Compound, Symmetry, Case, Method, Remark, Result, measured
MnCsI3, P63/mmc, -2.4% biaxial strain parallel to (0001), PBE+U, -, largest spin moment on one atom 4.570 μB, "unstrained MnCsI3 (P63/mmc): ordered moment = 3.7 μB (powder, for Mn, neutron diffraction)"
NiCo2RuSi8, Cmmm, -, GFN1-xTB (tight binding), doubtful: it relaxed to a cell whose proportions differ from the given one's by over 8%, shear modulus (Hill average) 29.50 GPa; Young's modulus (Hill average) 82.34 GPa; Poisson's ratio (Hill average) 0.395; longitudinal speed of sound in a polycrystal 6.014 km/s; transverse speed of sound in a polycrystal 2.501 km/s; elastic Debye temperature 343.6 K, -
VTiO4, P-421m, under uniaxial strain of -2% in the [001] direction, PET-OMat-S (machine-learned potential), -, "energy relative to the unstrained cell 3.662 meV/atom; uniaxial stress, positive in tension -5.755 GPa", -
YSc5In2N8, R3m, "+4.5% uniaxial strain along [11-20], other dimensions held", r2SCAN meta-GGA, -, "hole mass (harmonic mean over directions) 0.642 m_e; uniaxial stress, positive in tension 15.49 GPa", -
Na2LiS3, Amm2, +2% biaxial strain in the (001) plane, SevenNet-l3i5 (machine-learned potential), -, volume 21.8 Å³ per atom, -
rutile HfO2, -, -, DFT (PBE), -, volume 12.5 Å³ per atom, HfO2 (P21/c): volume = 11.53 Å³/atom (diffraction)
wurtzite InAs, -, constrained to the InP lattice, MACE-MPA-0 (machine-learned potential), -, elastic constant C44 17.35 GPa; Poisson's ratio (Hill average) 0.390; longitudinal speed of sound in a polycrystal 4.281 km/s; transverse speed of sound in a polycrystal 1.821 km/s; elastic Debye temperature 205.1 K, "unstrained InAs (F-43m): Poisson's ratio = 0.28 (polycrystal), longitudinal speed of sound = 4.2 km/s, transverse speed of sound = 2.35 km/s; unstrained InAs (sphalerite, F-43m): Debye temperature = 249 K (0 K)"
GaBAsP, R3m, "+1.5% [1-100] uniaxial strain, lateral dimensions fixed", rev-vdW-DF2, without LO-TO splitting, highest zone-center phonon 694 cm⁻¹, -
InScN2, Pm, -, DFT (PBEsol), -, lattice constant a 5.601 Å; lattice constant b 3.243 Å; lattice constant c 7.856 Å; density 6.556 g/cm³; mean distance to the nearest neighbour 2.252 Å; β of the conventional cell 90.16 °, -
MnCu3, Cmmm, +1.5% uniaxial strain along [010], SevenNet-0 (machine-learned potential), not the ground state, volume 12.4 Å³ per atom, -
Cd2MgS3, P63mc, at 6 GPa, r2SCAN meta-GGA, -, change in volume -7.968 %, -
Ni2OS, R-3m, -, DFT (PBEsol), -, magnetic moment 0.00 μB per atom, -
AlGaIn2O6, Cm, -, DFT (PBE), doubtful, hole mass (harmonic mean over directions) 3.590 m_e, -
Sc3SbTe6, -, 2D sheet, DFT (PBEsol), doubtful, electron affinity 4.90 eV, -
Ni2Pt4Ge3, Amm2, -, optB88-vdW, doubtful: it includes the strain energy of another functional's geometry, formation energy -0.32 eV per atom, -
Ga2TaScAs2, F222, -, r2SCAN meta-GGA, doubtful: it includes the strain energy of another functional's geometry, formation energy -0.42 eV per atom, -
cubic TiCaO3, Pm-3m, at 3 GPa, DFT (PBE), -, computed smallest direct gap 2.391 eV, "TiCaO3 (orthorhombic perovskite, Pnma) at ambient pressure: smallest direct gap = 3.5 eV (Gamma-Gamma, approximate)"
Ge6O, P-31m, at 5 GPa, DFT (PBEsol), "doubtful: the k-mesh, or the interpolation on it, may be too coarse", density of states within about 0.2 eV of the Fermi level 0.469 states/eV per atom, -
Co2ThH2, P6/mmm, -, DFT (PBEsol), -, volume 10.8 Å³ per atom, -
Pb3ZrTi2O9, Pmm2, -1% biaxial strain in the (001) plane, DFT (PBEsol), -, lattice constant a 3.918 Å; lattice constant b 11.65 Å; lattice constant c 4.387 Å; density 7.898 g/cm³; mean distance to the nearest neighbour 2.011 Å; shortest distance from Ti to its first shell of neighbours 1.752 Å, -
Mo2SeTe3, P-6m2, "under biaxial strain of -3% in the (0001) plane, other dimensions fixed", rev-vdW-DF2, -, "mean in-plane stress, positive in tension -5.861 GPa", -
tetragonal HgCu2I4, -, under uniaxial strain of -1.2% in the [110] direction, GFN1-xTB (tight binding), -, "hole mass (harmonic mean over directions) 1.307 m_e; energy relative to the unstrained cell 0.490 meV/atom; uniaxial stress, positive in tension -0.395 GPa", -
Ti3HfSe8, Cmmm, constrained to the HfZr3Se8 lattice, DFT (PBEsol), doubtful, density of states within about 0.4 eV of the Fermi level 0.697 states/eV per atom; spin polarisation near the Fermi level 46.95 %, -
TiGe2O6, C2, -1% biaxial strain parallel to (010), DFT (PBE), -, lattice constant a 9.567 Å; lattice constant b 5.126 Å; lattice constant c 5.817 Å; density 3.367 g/cm³; mean distance to the nearest neighbour 1.766 Å; shortest distance from Ge to its first shell of neighbours 1.752 Å, -
Cu2CN2, I4/mmm, -2.25% biaxial strain parallel to (100), WC, -, volume 11.8 Å³ per atom, -
AlCo2Nb, P4/mmm, -, DFT (PBE), without LO-TO splitting, highest zone-center phonon 336 cm⁻¹, -
CdI2, -, "sheet, +2.25% biaxial strain in its plane", DFT (PBEsol), -, electron affinity 3.91 eV, -
ZrSiS, P4/nmm, +1.6% biaxial strain parallel to (110), PW91, -, computed band gap 0.00 eV, "unstrained ZrSiS (tetragonal layered, P4/nmm): band gap = 0 eV (metallic, no gap)"
TiZrBa2O6, Fm-3m, -, vdW-DF, -, volume 14.5 Å³ per atom, -
Mo2TiZrSi4, Pmm2, under uniaxial strain of -1% in the [001] direction, DFT-LDA, -, density of states within about 0.2 eV of the Fermi level 0.599 states/eV per atom, -
alpha-AlNaO2, R-3m, under uniaxial strain of +0.5% in the [1-100] direction, DFT (PBE), -, "energy relative to the unstrained cell 0.178 meV/atom; uniaxial stress, positive in tension 1.400 GPa", -
VBi2SbO8, I-4, -, LAK, -, computed band gap 2.83 eV, -